TlSb [P6_3mc] was studied in r²SCAN, where its energy of formation equals 0.10 eV per atom.
Within r²SCAN+D4, SiTe [Cmc21] is found to have a density of 4.46 g/cm³ and an energy above competing phases of 63 meV/atom.
Within HSE06, MgTiN2 [I41/amd] is found to have an energy of formation of -1.40 eV per atom.
Within the Boltzmann equation for a metal (r²SCAN, scaled by Ziman's formula, with PBEsol's spin-orbit correction), BaIrSi [P4/nmm] is found to have a phonon-limited resistivity at 77 K by Ziman's formula in r2SCAN, with any correction for spin-orbit coupling of 8.64 μΩ cm.
Within HSE06 with spin-orbit coupling where it matters, averaged at 300 K, over all directions, InMgAgS3 [Cm] is found to have a mean hole mass in HSE06 of 0.99 mₑ.
K4Pd(PO4)2 [P-1] was studied in r²SCAN+rVV10, where its density equals 3.46 g/cm³, its energy above competing phases equals 10 meV/atom and its cohesive energy equals 4.75 eV/atom.
cherepanovite (RhAs) was studied in LDA, where its net moment equals 0.00 μB per atom.
Al2Si2O7 [C2/c] was studied in r²SCAN, where its energy of formation equals -3.15 eV per atom. As measured, Al2Si2O7 (metakaolinite) has a formation enthalpy of -3.125 eV/atom (298 K).
Ga4Sb3P [P-43m] was studied in HSE06, where its calculated least direct gap equals 0.90 eV and its calculated band gap with spin-orbit coupling equals 0.36 eV.
Within r²SCAN+rVV10, W2Ca2SrBa3O12 [Pm] is found to have an energy of formation of -3.13 eV per atom.
Within r²SCAN, ZnBaOS [Cmcm] is found to have a density of 5.33 g/cm³, an energy above competing phases of -22 meV/atom and a cohesive energy of 4.38 eV/atom.
Within r²SCAN, Bi3AsSe3 [R3m] is found to have a shear modulus of 18 GPa and a Young's modulus of 45 GPa.
Within Boltzmann equation in r²SCAN, with Sc's mass set to 88.9, BiScP2O8 [I-4m2] (temperature: 300, grain: 20, mass of: Sc, mass: 88.9) is found to have a share of the lattice thermal conductivity that is tunnelling between modes at 300 K by the Boltzmann equation in r2SCAN, with one element's mass changed of 11.73 %, a share of the heat-carrying phonons' scattering that is by four-phonon collisions at 300 K by the Boltzmann equation in r2SCAN, with one element's mass changed of 10.0 %, a free path beyond which half of the heat is carried at 300 K by the Boltzmann equation in r2SCAN, with one element's mass changed of 9.0 nm, a lattice thermal conductivity along a at 300 K by the Boltzmann equation in r2SCAN, with one element's mass changed of 2.64 W/(m K), a lattice thermal conductivity along b at 300 K by the Boltzmann equation in r2SCAN, with one element's mass changed of 2.64 W/(m K) and a lattice thermal conductivity along c at 300 K by the Boltzmann equation in r2SCAN, with one element's mass changed of 3.88 W/(m K).
Within r²SCANh, TiMgBi2O6 [R3] is found to have an energy of formation of -2.24 eV per atom.
NaSbTe2 [R-3m] was studied in HSE06, where its calculated least direct gap equals 1.45 eV and its calculated band gap with spin-orbit coupling equals 0.97 eV. Experimentally, NaSbTe2 (alloy, Fm-3m) has a band gap of 0.47 eV.
RbBi4Se7 [C2/m] was studied in strained cells' stresses (r²SCAN+rVV10), where its longitudinal modulus, as AMSET was given it equals 43 GPa.